Calculated properties

| Crystal | Space group | Case | Theory | Remark | Result | experimental value |
|---|---|---|---|---|---|---|
| CdZn$_6$Se$_7$ | No. 160 | - | GGA-PBEsol | - | density 5.425 g/cc; mean distance to the closest neighbouring atom 2.449 Å; a-axis length 4.022 Å; cell parameter along the c axis 69.33 Å; mean distance between the selenium site and the 4 closest atoms 2.469 Å | - |
| SnSi$_4$C | No. 44 | - | HISS | - | softest optical mode frequency at q = 0 (negative if unstable) 95.47 cm⁻¹ | - |
| L12 TiAl3 | Pm-3m | +1% uniaxial strain along [110], other dimensions held | LDA | - | softest optical mode frequency at q = 0 (negative if unstable) 260.4 cm⁻¹ | - |
| Mg$_2$Si$_2$P$_3$As | No. 5 | - | mTASK | - | electron effective mass 0.34 mₑ | - |
| La$_4$O | No. 221 | - | r²SCAN | - | cell volume per atom 28.1 A^3/atom | - |
| WC-type ZrS | - | - | HSE | - | cell volume per atom 17.6 A^3/atom | ZrS (P4/nmm): volume 19.88 Å³/atom (diffraction) |
| AgAuCdSiS$_4$ | No. 82 | - | GGA-PBEsol | - | cell volume per atom 21.4 A^3/atom | - |
| LiInGeF$_6$ | No. 149 | - | GGA-PBEsol | - | stiffness matrix element C13 20.44 GPa; stiffness matrix element C33 45.90 GPa; stiffness matrix element C44 10.45 GPa; Poisson's ratio (Voigt–Reuss–Hill average) 0.333; polycrystalline P-wave velocity 3.489 km/s; v$_t$ (polycrystal) 1.746 km/s | - |
| Y3Lu5O4 | C2 | - | r2SCAN+D3(BJ)-ATM | - | average DOS within approximately ±0.4 eV of the Fermi level 0.529 states/eV per atom | - |
| HfTiZnIn | No. 99 | under biaxial strain of +1.2% in the (001) plane | PET-OMAD-S (machine-learned potential) | without LO-TO splitting | highest optical phonon frequency at Γ 229 cm⁻¹ | - |
| Zr2AuGa | Pmm2 | - | r²SCAN | - | average DOS within approximately ±0.2 eV of the Fermi level 0.635 states/eV per atom; avg. Fermi velocity v$_F$ 3.515 10⁵ m/s; directionally averaged bare plasma frequency 3.633 eV; product of resistivity and electron mean free path, averaged over directions 16.46 10⁻¹⁶ Ω m² | - |
| Ba$_2$YSbO$_6$ | No. 225 | cell parameters taken from Ba$_2$ScSbO$_6$ | B3PW91 | - | calculated lowest direct bandgap 6.750 eV | - |
| BiSeO | No. 139 | - | optB88-vdW | - | cell volume per atom 21.7 A^3/atom | - |
| HfNb3V2N6 | P3m1 | - | r²SCAN | - | ΔE$_f$ -1.30 eV/atom | - |
| GdAgO | No. 129 | - | GGA-PBEsol | - | softest optical mode frequency at q = 0 (negative if unstable) 44.32 cm⁻¹ | - |
| ordered AgAl$_{0.5}$In$_{0.5}$ | No. 160 | - | GGA-PBEsol | - | bulk modulus B 79 GPa | - |